crystal & space group & case & experimental value & method & remark & result \\
\hline
rhodochrosite (manganese carbonate) & - & - & bulk modulus 107 GPa (calcite structure, powder, 300 K, high-pressure energy-dispersive XRD) & PBE+U, Reuss's bound, as under hydrostatic pressure & - & bulk modulus K 90 GPa \\
tistarite (Ti$_{2}$O$_{3}$) & - & - & a = 5.155, c = 13.61 Å (corundum) & BEEF-vdW & - & a 5.128 Å; c 13.977 Å \\
Cs2AgBiBr6 & Fm-3m & - & - & B3LYP & the highest of several & ω$_{LO}$(q → 0) 160 cm-1 \\
Ba2InSbSe5 & Cmc21 & on the r2SCAN+rVV10 structure & - & B3LYP & - & computed minimum direct band gap 2.34 eV \\
TiBr2 & P-3m1 & - & a = 3.629, c = 6.492 Å (CdI2 type) & LDA & - & a 3.380 Å; c 6.525 Å \\
Ag$_{6}$Mo$_{10}$O$_{33}$ & P$\bar{1}$, No. 2 & - & volume 13.71 Å³/atom (diffraction) & HSE06+D3 & - & volume 13.2 Å^3/atom \\
rock-salt RbCl & Fm$\bar{3}$m, No. 225 & - & electronic permittivity 2.2 (NaCl type, infrared reflectivity oscillator fit) & PBEsol & - & high-frequency dielectric constant 2.39 \\
Nb$_{4}$AlC$_{3}$ & P6$_{3}$/mmc, No. 194 & - & - & vdW-DF2 & - & enthalpy of formation -0.46 eV atom⁻¹ \\
cubic diamond (C) & - & - & bulk modulus 443 GPa (diamond) & LDA & - & bulk modulus K 468 GPa \\
orthorhombic SiS$_{2}$ & - & - & a = 5.564 Å (structure determination, on the paper's own axes) & optB86b-vdW & - & a 5.475 Å; lattice parameter b 9.537 Å; c 5.564 Å \\
Sr$_{2}$InNbO$_{6}$ & P2$_{1}$/c, No. 14 & - & - & B3LYP & of the electrons alone, at long wavelengths & index of refraction 2.03; birefringence δ 0.00799 \\
alpha-Ca & - & - & Debye temperature 230 K (fcc, 298 K, calorimetric) & r2SCAN0 & - & T$_{D}$ 259 K \\